Calculated properties

Calculations on Si substituting for Ge (next to 1 Au, 3 Pt and 6 Zn) in PtAuZn2Ge2 (R3m) (1 in 8) with PBEsol yield a unit-cell parameter a of 4.195 angstrom, a c lattice constant of 20.98 angstrom, an average of the 10 shortest interatomic distances from the doping site of 2.787 angstrom and a lattice volume change on a per-atom basis of -0.770 %.
Calculations on a Mg atom occupying a Ga lattice site (Mg(Ga)) in GaIn3N4 (#215) (1 in 4) with PBE yield a unit-cell parameter a of 4.929 angstrom, an average of the 4 shortest interatomic distances from the doping site of 2.115 angstrom and a lattice volume change on a per-atom basis of 0.752 %.
Calculations on a Fe atom occupying a Pt lattice site (Fe(Pt)) in NiPt (#166) (1 in 16) with LDA yield a unit-cell parameter a of 2.654 angstrom, a c lattice constant of 12.40 angstrom, an average of the 12 shortest interatomic distances from the doping site of 2.564 angstrom and a lattice volume change on a per-atom basis of -1.025 %.
With LDA, we obtain for a Rh atom occupying a Ru lattice site (Rh(Ru)) in skutterudite EuRu4P12 (1 in 8) a unit-cell parameter a of 7.972 angstrom, an average of the 6 shortest interatomic distances from the doping site of 2.343 angstrom and a lattice volume change on a per-atom basis of 0.058 %.
Calculations on a C atom occupying a Ge lattice site (C(Ge)) (site 2 of 4) in GeSi3 (#160) (1 in 12) with PBEsol yield a unit-cell parameter a of 3.852 angstrom, a c lattice constant of 75.42 angstrom, an average of the 4 shortest interatomic distances from the doping site of 1.999 angstrom and a lattice volume change on a per-atom basis of -2.788 %.
With PBE, we obtain for Cr2WMoN4 (P3m1) a unit-cell parameter a of 2.797 angstrom and a c lattice constant of 10.89 angstrom.
With r2SCAN, we obtain for Ga3Al2PAs4 (#8) a unit-cell parameter a of 6.895 angstrom, a unit cell dimension b of 3.981 angstrom and a c lattice constant of 16.41 angstrom.
With PBE, we obtain for tetragonal perovskite PbTiO3 a unit-cell parameter a of 3.842 angstrom, a c lattice constant of 4.760 angstrom, a crystallographic density Dx of 7.163 g/cm3, a mean nearest-neighbor separation of 1.993 angstrom and a ⟨dNN⟩ for Ti of 1.747 angstrom. When it is measured, a = 3.902, c = 4.147 Å (tetragonal) and the density is 7.9 g/cm³ (single crystal).
Calculations on a Sb atom occupying a Pt lattice site (Sb(Pt)) (site 2 of 2) in PdPtS2 (#25) (1 in 8) with PBEsol yield a unit-cell parameter a of 3.495 angstrom, a unit cell dimension b of 6.139 angstrom, a c lattice constant of 7.007 angstrom, an average of the 4 shortest interatomic distances from the doping site of 2.586 angstrom and a lattice volume change on a per-atom basis of 2.446 %.
With r2SCAN, we obtain for LaIn3 (#221) a unit-cell parameter a of 4.774 angstrom. When it is measured, a = 4.739 Å.
Calculations on a sheet of MoWSe4 with PBEsol yield a unit-cell parameter a of 3.267 angstrom, a mean nearest-neighbor separation of 2.517 angstrom, a height difference Δz between the highest and lowest atoms of 3.338 angstrom, a mean interatomic distance between molybdenum and its 6 nearest neighbouring atoms of 2.517 angstrom and a mean interatomic distance between tungsten and its 6 nearest neighbouring atoms of 2.520 angstrom.
With PBEsol, we obtain for Ga4PN2As (Amm2) a unit-cell parameter a of 3.538 angstrom, a unit cell dimension b of 7.132 angstrom, a c lattice constant of 10.07 angstrom, a crystallographic density Dx of 5.395 g/cm3, a mean nearest-neighbor separation of 2.110 angstrom and a mean interatomic distance between phosphorus and its 4 nearest neighbouring atoms of 2.302 angstrom.